{"formula": "Sm2Zn5As6", "sg": "P3m1", "xc": "r2SCAN meta-GGA", "formation enthalpy [eV per atom]": -0.66}
{"formula": "BeB2C2", "sg": "Imm2", "xc": "r2SCAN meta-GGA", "total magnetic moment per atom [μB per atom]": 0.00}
{"formula": "vaterite-type YBO3", "sg": "C2/c", "xc": "r2SCAN meta-GGA", "calculated density [g/cm3]": 4.50, "decomposition energy ΔEd (compound minus competing phases) [meV atom⁻¹]": -83, "E_coh [eV per atom]": 7.14}
{"formula": "P2-CoNaO2", "sg": "P6_3/mmc", "xc": "r2SCAN meta-GGA", "calculated density [g/cm3]": 5.07, "decomposition energy ΔEd (compound minus competing phases) [meV atom⁻¹]": 13, "E_coh [eV per atom]": 4.44}
{"formula": "tetragonal CsNa2NbSe4", "sg": "I-42m", "xc": "GGA-PBE", "atomic volume [A^3/atom]": 34.4}
{"formula": "cubic BeF2O5P2", "sg": "I2_13", "xc": "r2SCAN meta-GGA", "calculated density [g/cm3]": 1.11, "decomposition energy ΔEd (compound minus competing phases) [meV atom⁻¹]": 8, "E_coh [eV per atom]": 5.27}
{"formula": "monoclinic NaO5ScV3", "sg": "P2/m", "xc": "r2SCAN+U", "calculated density [g/cm3]": 4.68, "decomposition energy ΔEd (compound minus competing phases) [meV atom⁻¹]": 21}
{"formula": "tolbachite (Cl2Cu)", "xc": "r2SCAN+rVV10", "atomic volume [A^3/atom]": 21.2, "measured": "volume 21.92 Å³/atom (diffraction)"}
{"formula": "orthorhombic ClGaS", "sg": "Pmn2_1", "xc": "GGA-PBE", "atomic volume [A^3/atom]": 28.2}
{"formula": "rhombohedral HgO2Sr", "sg": "R-3m", "xc": "HSEsol", "computed smallest direct band-gap energy Eg,dir [eV]": 4.12, "calculated density [g/cm3]": 6.77, "decomposition energy ΔEd (compound minus competing phases) [meV atom⁻¹]": -168}
{"formula": "monoclinic CuITe2", "sg": "P2_1/c", "xc": "r2SCAN+rVV10", "atomic volume [A^3/atom]": 31.4, "measured": "volume 30.99 Å³/atom (diffraction)"}
{"formula": "tetragonal FeNi2Ta6", "sg": "I4/mcm", "xc": "r2SCAN meta-GGA", "formation enthalpy [eV per atom]": -0.17}
{"formula": "tetragonal YOCl", "sg": "P4/nmm", "xc": "rev-vdW-DF2", "atomic volume [A^3/atom]": 16.7, "measured": "volume 16.75 Å³/atom (diffraction)"}
{"formula": "cubic AlEu2O6Ta", "sg": "Fm-3m", "xc": "HSE06 hybrid DFT", "maximum on-site magnetic moment [μB]": 6.86, "magnetic polarization J [T]": 1.38, "ferromagnetic stabilization energy relative to the lowest competing magnetic order [meV per magnetic atom]": 1}
{"formula": "monoclinic CrMnO4", "sg": "P2_1/c", "xc": "r2SCAN+U", "maximum on-site magnetic moment [μB]": 2.66, "magnetic polarization J [T]": 1.04, "measured": "Mn0.5Cr0.5O2 (alloy, orthorhombically distorted rutile, CaCl2 type, Pnnm): saturation moment per atom 0.107 μB"}
{"formula": "tetragonal CdNi2O4", "sg": "I4_1/amd", "xc": "r2SCAN+U", "calculated density [g/cm3]": 6.35, "decomposition energy ΔEd (compound minus competing phases) [meV atom⁻¹]": 20}
{"formula": "tetragonal AcGe6LaPt2", "sg": "P4mm", "xc": "r2SCAN meta-GGA", "formation enthalpy [eV per atom]": -0.79}
{"formula": "monoclinic Ag2BKS3", "sg": "C2/c", "xc": "r2SCAN+rVV10", "formation enthalpy [eV per atom]": -0.56}
{"formula": "BaThF6", "sg": "P-6", "xc": "PBE0", "computed smallest direct band-gap energy Eg,dir [eV]": 9.84, "calculated density [g/cm3]": 5.44, "measured": "BaThF6 (phase not stated): density 6.7 g/cm³"}
{"formula": "HgIBr", "sg": "Cmc21", "xc": "r2SCAN+D4", "atomic volume [A^3/atom]": 37.2}
{"formula": "monoclinic Ba2GaPd4Sn", "sg": "P2_1/m", "xc": "r2SCAN+rVV10", "total magnetic moment per atom [μB per atom]": 0.00}
{"formula": "orthorhombic Mg6PrPt3", "sg": "Amm2", "xc": "r2SCAN meta-GGA", "remark": "4f moments left out", "total magnetic moment per atom [μB per atom]": 0.00}
{"formula": "orthorhombic Cu2SiTe3", "sg": "C222", "xc": "r2SCAN meta-GGA", "calculated density [g/cm3]": 5.74, "E_coh [eV per atom]": 3.30, "Fermi-level density of states [per eV per atom]": 0.032, "measured": "Cu2SiTe3 (cubic): density 5.47 g/cm³ (possibly tetragonal)"}
{"formula": "tetragonal BaNiO6PoSr", "sg": "I-4", "case": "transition: Néel", "xc": "r2SCAN+U fit to orders, Monte Carlo", "Néel point from a spin-model fit to magnetic orders [K]": 120}
{"formula": "trigonal H6Lu3Mg", "sg": "P-3m1", "xc": "r2SCAN meta-GGA", "calculated density [g/cm3]": 7.81, "decomposition energy ΔEd (compound minus competing phases) [meV atom⁻¹]": 37, "E_coh [eV per atom]": 3.52, "Fermi-level density of states [per eV per atom]": 0.18}
{"formula": "monoclinic Ac2BeO4", "sg": "C2/m", "xc": "HSE06 hybrid DFT", "total magnetic moment per atom [μB per atom]": 0.00}
{"formula": "orthorhombic CsLaS4Si", "sg": "P2_12_12_1", "xc": "HSEsol", "computed smallest direct band-gap energy Eg,dir [eV]": 3.86, "calculated density [g/cm3]": 3.65, "decomposition energy ΔEd (compound minus competing phases) [meV atom⁻¹]": -59, "measured": "CsLaS4Si (orthorhombic): density 3.659 g/cm³ (single crystal, calculated from X-ray cell)"}
{"formula": "MnSiF6", "sg": "R-3", "xc": "PBE+U", "formation enthalpy [eV per atom]": -3.34}
{"formula": "Hg4Se3S", "sg": "Pm", "xc": "HSE06 hybrid DFT", "computed bandgap energy [eV]": 1.69}
{"formula": "monoclinic AsISe", "sg": "P2_1/c", "xc": "r2SCAN+rVV10", "formation enthalpy [eV per atom]": -0.18}
{"formula": "trigonal Ba2Cl6Sr", "sg": "P-3m1", "xc": "r2SCAN+rVV10", "formation enthalpy [eV per atom]": -2.98}
{"formula": "tetragonal Au3Nd2Sn6", "sg": "I4mm", "xc": "r2SCAN meta-GGA", "atomic volume [A^3/atom]": 25.2}